First-principles data

| crystal | space group | case | lab value | theory | remark | result |
|---|---|---|---|---|---|---|
| WMoO6 | Imma, No. 74 | +1.5% uniaxial strain along [010] | - | PBEsol | - | E_strain 4.237 meV per atom; uniaxial stress (+ tensile, − compressive) 6.903 GPa |
| Li2PbHfSe4 | Pmm2, No. 25 | at 1 GPa | - | WC | - | cell volume per atom 22.3 Å^3/atom |
| BaSrFe4Se6 | Amm2, No. 38 | spins ferromagnetic | - | PBEsol | - | net spin moment 0.92 μB/atom |
| TiMoSe4 | P-6m2, No. 187 | at 6 GPa | - | GFN1-xTB (tight binding) | - | cell volume per atom 18.0 Å^3/atom |
| In2Ga5AlN8 | P3m1, No. 156 | - | - | HSE06@PBE | - | calculated minimum vertical band gap 1.565 eV |
| NbV2MoO6 | R3, No. 146 | - | - | SCAN | doubtful: it includes the strain energy of another functional's geometry | E_form -2.45 eV per atom |
| Cu2HgSiTe4 | Fmm2, No. 42 | - | - | LDA | - | cell volume per atom 27.0 Å^3/atom |
| potassium niobium oxide | P4mm, No. 99 | +2.4% uniaxial strain along [100] | unstrained KNbO3 (Amm2): density 4630 kg/m³ (single crystal); unstrained KNbO3 (tetragonal, P4mm): a = 3.997, c = 4.063 Å | PBEsol | - | unit-cell parameter c 4.027 angstrom; theoretical density 4.612 g/cm³; avg. NN distance rNN 2.109 angstrom; shortest K nearest-neighbour distance 2.781 angstrom; maximum first-shell K–neighbour separation r_max 2.929 angstrom; average transverse strain -0.566 % |
| InGa2Sb2As | Imm2, No. 44 | - | - | r2SCAN | - | cell volume per atom 28.7 Å^3/atom |
| cubic perovskite BZO | - | - | band gap 5.3 eV (cubic perovskite) | HSE06@PBE | - | calculated band gap 4.97 eV |
| Cd5BeS3Se3 | P3m1, No. 156 | - | - | PBEsol | - | hole effective mass (harmonic mean over directions) 0.289 m_0; arithmetic mean of the Voigt and Reuss shear moduli 17.49 GPa; E_VRH 47.73 GPa; C11 81.49 GPa; C12 44.59 GPa |
| HfZrSiO6 | P3m1 | on the lattice of HfZrTiO6 | - | PBEsol | - | avg. NN distance rNN 2.025 angstrom; ⟨d⟩ from the Si site to its 8 NNs 2.033 angstrom |
| Ti4Si3Ge | P2/m, No. 10 | - | - | MACE-MPA-0 (machine-learned potential) | doubtful | cell volume per atom 14.9 Å^3/atom |
| MgMnTe2 | Pmn21, No. 31 | - | - | PBE | not the ground state; doubtful | electron effective mass m* 3.53 m_0 |
| rock-salt indium(III) nitride | Fm-3m, No. 225 | - | - | LDA | - | arithmetic mean of the Voigt and Reuss shear moduli 109.4 GPa; E_VRH 274.3 GPa; C11 304.6 GPa; C12 125.4 GPa; C44 125.1 GPa; isotropic Poisson ratio (VRH) 0.253 |
| Zr2InN2 | I4/mmm, No. 139 | at 2 GPa | - | r2SCAN | without LO-TO splitting | highest Γ-point phonon frequency 584 cm-1 |
| HgGaSe2 | I-42m | - | - | PBE | - | theoretical density 6.877 g/cm³; avg. NN distance rNN 2.625 angstrom; unit-cell parameter a 6.903 angstrom; unit-cell parameter c 8.680 angstrom; average Hg-site bond length (first coordination sphere) 3.141 angstrom |
| MoReS4 | P-6m2, No. 187 | - | - | vdW-DF | doubtful: it includes the strain energy of another functional's geometry | E_form -0.77 eV per atom |
| InAlP2 | P-4m2 | -3% uniaxial strain along [001] | In0.5Al0.5P (zincblende random alloy, F-43m): smallest direct gap 2.6 eV (film, low-temperature optical absorption) | GW (G₀W₀@PBE) | - | calculated minimum vertical band gap 2.303 eV |
| Zn5S4Se | R3m, No. 160 | - | - | MACE-MPA-0 (machine-learned potential) | without LO-TO splitting | highest Γ-point phonon frequency 311 cm-1 |
| CsBa2AsCl2 | P-6m2, No. 187 | +1.5% uniaxial strain along [11-20] | - | HSE06@PBE | - | calculated minimum vertical band gap 1.635 eV |
| TaIrSi2 | Pmn21, No. 31 | - | - | revPBE | doubtful: it includes the strain energy of another functional's geometry | E_form -0.37 eV per atom |
| Pb2SnTiO6 | P4/mmm, No. 123 | at 12 GPa | - | PBE | - | cell volume per atom 12.6 Å^3/atom |
| IrCo2Cu2Al10 | P4mm | +2% biaxial strain in the (001) plane | - | PBEsol | doubtful | average in-plane normal stress (+ tensile, − compressive) 3.945 GPa |
| InF3 | Pm-3m | - | InF3 (R-3c): band gap 8.2 eV | HSEsol | - | calculated minimum vertical band gap 6.338 eV |
| Y2Se3 | R-3m | on the lattice of Bi2Se3 | - | LDA | without LO-TO splitting | highest Γ-point phonon frequency 218 cm-1 |
| NbWTi2O8 | Cm, No. 8 | - | - | PET-OMat-S (machine-learned potential) | doubtful: it relaxed to a cell whose proportions differ from the given one's by over 8% | B0 167 GPa |
| W4CoCu | R-3m, No. 166 | - | - | EAM (force field) | doubtful: it relaxed to a cell whose proportions differ from the given one's by over 8% | cell volume per atom 17.1 Å^3/atom |
| GeSiO4 | I-4, No. 82 | - | - | HSE06@PBE | - | calculated band gap 6.52 eV |
| Mn3AgN | P-4m2, No. 115 | -1.5% biaxial strain in the (001) plane, other dimensions held | - | PBE | - | avg. NN distance rNN 2.108 angstrom; shortest Mn nearest-neighbour distance 1.940 angstrom; maximum first-shell Mn–neighbour separation r_max 1.974 angstrom |
| Sc2GeHfO7 | Cm | +1% biaxial strain in the (001) plane | - | PBE | - | hole effective mass (harmonic mean over directions) 3.240 m_0; E_strain 1.651 meV per atom; average in-plane normal stress (+ tensile, − compressive) 2.096 GPa |
| Sb2SeTe2 | - | sheet, +1.6% biaxial strain in its plane | - | PBEsol | doubtful | ionization potential (IP) 5.04 eV |